DFT results

When the (11-20) facet of rhombohedral AsB4N2P [R3m] (5.9 Å film) is calculated with DFT-PBE, the ionization potential (IP) is 5.0 eV. When the (11-20) surface of In3P2As [P3m1] (4.2 Å film) is calculated with DFT-PBEsol, the ionization potential (IP) is 5.3 eV. When a neutral Sb interstitial in K2Sb2ZrS6 [P-3] (33-atom cell, from the pure elements) is calculated with DFT-PBE (remark: doubtful: it includes the strain energy of another functional's geometry), the energy of formation is 2.5 eV. When TaMoN2 [P-3m1] is calculated with DFT (LDA) (remark: doubtful: it includes the strain energy of another functional's geometry), the E_form is -1.3 eV per atom. We ran DFT-PBE on the (11-20) facet of trigonal ordered HgS0.5Te0.5 [P3m1] (8.8 Å film) and found that its ionization potential (IP) is 5.2 eV. We ran PBE+D3(BJ) on monoclinic AlAs3Ga5NP2 [Pm] (remark: doubtful: it includes the strain energy of another functional's geometry) and found that its energy relative to the composition-weighted average of Ga5AlP3As3 and Ga5AlN3As3 in their Pm forms is 36.29 meV/atom. We ran HSE06@PBE on the (11-20) facet of hexagonal yttrium oxide [P-3m1] (5.5 Å film) and found that its ionization potential (IP) is 5.1 eV. We ran MACE-MPA-0 (machine-learned potential) on Pb substituting for Al in CuZn2AlSe4 [I-42m] (1 in 4) and found that its ΔE_sub is 2.1 eV. When a neutral Ga-site vacancy (next to 3 As and 1 Sb) in trigonal Al3As5Ga3Sb [P3m1] (48-atom cell, from the pure elements) is calculated with r2SCAN+rVV10 (remark: doubtful: it includes the strain energy of another functional's geometry), the energy of formation is 3.0 eV. We ran DFT-PBE on monoclinic ordered TiSi0.5Ge0.5 [C2/m] and found that its DOS near E_F (about ±0.2 eV) is 0.562 states/eV per atom and its mean Fermi velocity ⟨v_F⟩ is 3.220 10⁵ m/s. When the (11-20) facet of trigonal As2GaIn2Sb [P3m1] (4.3 Å film) is calculated with PBE+D4, the conduction band minimum below the vacuum level is 3.7 eV. When tetragonal CHf3N3Ti [P4mm] is calculated with DFT-PBE, the a is 3.192 angstrom and the c-axis length is 9.001 angstrom. We ran DFT-PBE on a P atom occupying a Ge lattice site (next to 4 Ge) in tetragonal ordered Si0.5Ge2.5C [P-42m] (1 in 20) and found that its a is 5.130 angstrom, its c-axis length is 5.214 angstrom, its mean dopant–neighbour distance over the 4 closest atoms is 2.367 angstrom and its atomic volume change ΔΩ/Ω_0 is -0.492 %. We ran DFT-PBEsol on orthorhombic AlBN2 [Pmc2_1] and found that its E_form is -1.1 eV per atom. When Pt [Fm-3m] is calculated with SevenNet-0 (machine-learned potential), the polycrystalline P-wave velocity is 3.907 km/s, the transverse wave speed c_T in a polycrystalline solid is 1.512 km/s and the elastic-constant Debye temperature T_D is 203.7 K. As measured, Pt (Fm-3m) has a longitudinal speed of sound of 3.96 km/s (298 K), a transverse speed of sound of 1730 m/s, or 1.73 km/s (293 K) and a Debye temperature of 230 K (moderate-temperature value). We ran DFT-r2SCAN on orthorhombic TaW [Cmmm] and found that its DOS near E_F (about ±0.2 eV) is 0.751 states/eV per atom and its mean Fermi velocity ⟨v_F⟩ is 6.352 10⁵ m/s.